* Rh, at 20 GPa: DFT (LDA) C44 271.8 GPa, Poisson's ratio (Hill) 0.276, polycrystalline P-wave velocity 7.226 km/s, polycrystalline transverse sound velocity 4.017 km/s, Θ<sub>D</sub> (elastic) 573.5 K; vs experiment: Rh (Fm-3m) at ambient pressure: transverse speed of sound = 3.64 km/s (polycrystal), Debye temperature = 480 K (0 K); Rh (fcc, Fm-3m) at ambient pressure: C44 = 184 GPa (300 K), Poisson's ratio = 0.26, longitudinal speed of sound = 6190 m/s, or 6.19 km/s (293 K)